Computed values

GaOs₂Nd₂ (space group Immm)
functional: r2SCAN
V/N: 22 Å³/atom

Tc2FeAl3 (space group Pmmm)
functional: r2SCAN
V/N: 14 Å³/atom

TaTi₄C₄ (space group I4/m)
functional: r2SCAN
V/N: 11 Å³/atom

La2MgSnO6 (space group P21/c)
functional: HSE06
V/N: 13 Å³/atom

Ni₁₇Zr₂ (space group P6₃/mmc)
functional: r2SCAN
V/N: 12 Å³/atom

half-Heusler CuMgSb (space group F4̄3m)
functional: r2SCAN
V/N: 20 Å³/atom
experiment: volume 19.55 Å³/atom (diffraction)

BaS₂ (space group C2/c)
functional: r²SCAN+rVV10
V/N: 29 Å³/atom
experiment: volume 29.04 Å³/atom (diffraction)

Hg2GeSiAs4 (space group I-4)
functional: HSEsol
V/N: 24 Å³/atom

Heusler SnFeRu₂
functional: r2SCAN
V/N: 15 Å³/atom
experiment: volume 14.91 Å³/atom (diffraction)

Au3AsTe4 (space group Pmn21)
functional: r²SCAN+rVV10
V/N: 30 Å³/atom

RhNiAs (space group P4/nmm)
functional: r2SCAN
V/N: 14 Å³/atom
experiment: volume 12.93 Å³/atom (diffraction)

Sc3NiSi3 (space group C2/m)
functional: r2SCAN
V/N: 17 Å³/atom

RuRh (space group P-6m2)
functional: r2SCAN
V/N: 14 Å³/atom

Na₄OBr₂ (space group I4/mmm)
functional: r2SCAN
V/N: 21 Å³/atom
experiment: volume 21.77 Å³/atom (diffraction)

Zn₃Ni (space group I4/mmm)
functional: r2SCAN
V/N: 13 Å³/atom

Li2Zn(CO3)2 (space group R-3)
functional: r²SCAN+rVV10
V/N: 9 Å³/atom

Ga₂Fe₅Si (space group I4/mmm)
functional: r2SCAN
V/N: 12 Å³/atom

Pt₂Si₃ (space group P6₃/mmc)
functional: r2SCAN
V/N: 16 Å³/atom

BeCd₄Te₅ (space group Imm2)
functional: r²SCAN+rVV10
V/N: 32 Å³/atom

c-Na₃PSe₄
functional: r²SCAN+rVV10
V/N: 24 Å³/atom

Bi₂PtZr₆ (space group P6̄2m)
functional: r2SCAN
V/N: 23 Å³/atom

Ta₂ZrSe₆ (space group C2/m)
functional: r²SCAN+rVV10
V/N: 23 Å³/atom

Ir₇Cr₃ (space group C2/m)
functional: r2SCAN
V/N: 14 Å³/atom

Fe₃B₂ (space group P4/mbm)
functional: r2SCAN
V/N: 9 Å³/atom

CrBa₃N₃ (space group P6₃/m)
functional: r2SCAN
V/N: 23 Å³/atom

InRbTe₂ (space group I4/mcm)
functional: HSE06
V/N: 38 Å³/atom

MgBaSe₂ (space group Cmcm)
functional: r²SCAN+rVV10
V/N: 29 Å³/atom

Li2CdGeO4 (space group Pmn21)
functional: r2SCAN
V/N: 12 Å³/atom
experiment: volume 11.65 Å³/atom (diffraction)

YRb₃F₆ (space group I4/mmm)
functional: r2SCAN
V/N: 23 Å³/atom
experiment: volume 20.16 Å³/atom (diffraction)

TiPd2Al3 (space group P4/mmm)
functional: r2SCAN
V/N: 15 Å³/atom

Cu2ZrSn (space group Fm-3m)
functional: r2SCAN
V/N: 16 Å³/atom

ThCeN₂ (space group R3̄m), non-spin-polarized
functional: r2SCAN
V/N: 17 Å³/atom